Simulation summary

1. FeCa3Si2O8 [Pmc21, No. 26]: r2SCAN+U (remark: without LO-TO splitting) top optical phonon 947 cm-1
2. petedunnite (ZnCaSi2O6): DFT (r2SCAN) (remark: without LO-TO splitting) top optical phonon 1051 cm-1
3. MgGaO(BO3) [Pnma]: DFT (r2SCAN) (remark: without LO-TO splitting) top optical phonon 1462 cm-1
4. TaBO4 [I41/amd]: PBE0 (remark: without LO-TO splitting) top optical phonon 1015 cm-1
5. InSe2 [C2/m, No. 12]: r2SCAN+rVV10 (remark: without LO-TO splitting) top optical phonon 264 cm-1
6. AlZn2CuS4 [I-42m, No. 121]: r2SCANh (remark: without LO-TO splitting) top optical phonon 440 cm-1
7. AlCdSbTe [Pmn21, No. 31]: hybrid DFT (HSE06) (remark: without LO-TO splitting) top optical phonon 329 cm-1
8. LaTa7O19 [P-6c2]: r2SCANh (remark: without LO-TO splitting) top optical phonon 1008 cm-1
9. FeNdO3 [Pnma, No. 62]: r2SCAN+U (remark: without LO-TO splitting) top optical phonon 659 cm-1; vs measured: highest zone-centre phonon 647.5 cm⁻¹ (single crystal, 300 K, polarized Raman)
10. AlInZnO4 [Cmcm, No. 63]: r2SCANh (remark: without LO-TO splitting) top optical phonon 800 cm-1
11. SnIn2ZnP4 [I-42m, No. 121]: r2SCAN+rVV10 (remark: without LO-TO splitting) top optical phonon 359 cm-1
12. MgAl2O4 spinel [Fd-3m]: r2SCAN0 (remark: without LO-TO splitting) top optical phonon 795 cm-1; vs measured: highest zone-centre phonon 768 cm⁻¹ (cubic spinel, single crystal, confocal Raman)